| Crystal | Symmetry | System | observed | Functional | Remark | Ionization potential [eV] |
|---|---|---|---|---|---|---|
| Si<sub>2</sub>GeSn | R3m | (11-20)-oriented surface, 6.2-Å-thick slab passivated with hydrogen | - | HSE06 | - | 5.09 |
| CaCdI4 | P2/m | sheet, 4 layers | - | r2SCAN+rVV10 | - | 6.80 |
| Zr<sub>2</sub>SSe<sub>3</sub> | Cm | freestanding sheet, N = 2 layers | - | rev-vdW-DF2 | doubtful | 5.81 |
| Ga<sub>2</sub>AlP<sub>2</sub>As | P3m1 | (11-20)-oriented surface, thickness t = 7.9 Å | - | HSE06@PBE | - | 5.78 |
| HAlO<sub>2</sub> | Pa-3 | (001)-oriented surface, thickness t = 4.8 Å | - | PBE | - | 6.76 |
| wurtzite ZnO | P63mc | (10-10) surface, 11.4 Å film | ionisation energy = 8 eV ((10-10) face) | HSE06 | - | 6.94 |
| In<sub>2</sub>Sb<sub>2</sub>S<sub>3</sub>Te<sub>3</sub> | Cm | freestanding sheet, N = 2 layers | - | PBE0@PBE | doubtful | 5.66 |
| wurtzite InP | P6<sub>3</sub>mc | (10-10)-oriented surface, thickness t = 7.2 Å | InP (F-43m): ionisation energy = 5.75 eV | PBE+D3 | - | 5.21 |
| KLuF4 | R-3m, No. 166 | (11-20) surface, 7.7 Å film | - | HSE06@PBE | - | 9.89 |
| In<sub>2</sub>GaSb<sub>3</sub> | P3m1 | (11-20)-oriented surface, thickness t = 4.5 Å | - | PBEsol | - | 4.84 |
| WMoSSe<sub>3</sub> | Cm | freestanding sheet, N = 2 layers | - | PBE+D3(BJ) | doubtful | 5.29 |
| MgSn5O6 | Cm | sheet, 2 layers | - | HSE03 | doubtful | 5.17 |
| Si<sub>2</sub>N<sub>2</sub>O | Cmc2<sub>1</sub> | (010)-oriented surface, thickness t = 11.1 Å | - | PBE0@PBE | - | 7.91 |
| ZrTiO<sub>4</sub> | P2/c | (001)-oriented surface, thickness t = 7.6 Å | - | r2SCAN | - | 6.38 |
| InGa<sub>2</sub>PAs<sub>2</sub> | P3m1 | (11-20)-oriented surface, thickness t = 10.3 Å | - | PBE | - | 4.99 |
| SiGe | R-3m | (0001)-oriented surface, 6.5-Å-thick slab passivated with hydrogen | - | r2SCAN | - | 4.98 |
| BN | Fmm2 | freestanding sheet, 1 layer thick | - | PBE0@PBE | - | 7.02 |
| Li4NCl | R-3m | (11-20) surface, 3.6 Å film | - | revPBE | - | 2.43 |
| LaYO<sub>3</sub> | P3m1 | (11-20)-oriented surface, thickness t = 5.7 Å | - | PBEsol | - | 3.89 |
| Sn2PtS3Se3 | Cm | sheet, 1 layer | - | optB88-vdW | doubtful | 5.93 |
| WMoS<sub>4</sub> | Cm | freestanding sheet, 1 layer thick | - | HSE06@PBE | - | 6.01 |
| delafossite AgInO<sub>2</sub> | - | (11-20)-oriented surface, thickness t = 8.2 Å | - | HSEsol | - | 5.78 |
| Si2CGe | Pmn21 | (100) surface, 6.7 Å film | - | PBEsol | - | 4.83 |
| brookite TiO<sub>2</sub> | Pbca | (010)-oriented surface, thickness t = 4.6 Å | TiO2 (anatase, I41/amd): ionisation energy = 7.3 eV (valence band maximum relative to vacuum) | WC | - | 8.14 |
| rock-salt PbTe | Fm-3m | (110) surface, 11.6 Å film | PbTe (Fm-3m): ionisation energy = 4.9 eV (photoemission threshold) | revPBE | - | 4.50 |
| 3R-MoS2 | R3m | sheet, 3 layers | MoS2 (2H monolayer, P63/mmc): ionisation energy = 6.02 eV (monolayer, UPS) | r2SCAN | doubtful | 5.33 |
| beta-KBiS<sub>2</sub> | - | (10-10)-oriented surface, thickness t = 3.6 Å | - | r2SCAN | - | 3.92 |
| AsBrCu2 | P3m1 | (11-20) surface plane, 7.1 Å film | - | RPBE | - | 3.89 |
| CsKSe | F-43m | (110)-oriented surface, thickness t = 11.3 Å | - | PBEsol | - | 3.31 |
| BiInSe2Te | R3m | sheet, 3 layers | - | HSE06@PBE | doubtful | 5.61 |
| Cs<sub>3</sub>RbBr<sub>2</sub>I<sub>2</sub> | R-3m | (10-10)-oriented surface, thickness t = 6.0 Å | - | PBE | - | 4.70 |
| α-Sn | - | (311)-oriented surface, 10.0-Å-thick slab passivated with hydrogen | - | PBEsol+D3(BJ) | - | 4.83 |